Computed values

DFT-r2SCAN predicts that VTe2 [R3m] (on the lattice of TaTe2) has a net magnetic moment of 0.34 μB per atom.
TM predicts that ScMn2Si2 [I4/mmm] (using the DyMn2Si2 cell parameters) has a net magnetic moment of 0.77 μB per atom.
DFT-PBEsol predicts that Zr2Co2Ag [Immm] has a net magnetic moment of 0.05 μB per atom.
As measured, VPt3 (I4/mmm) has a saturation moment per atom of 0.025 μB (4.2 K, high-field magnetization to 150 kOe). DFT (LDA) gives D022 VPt3 [I4/mmm] a net magnetic moment of 0.07 μB per atom.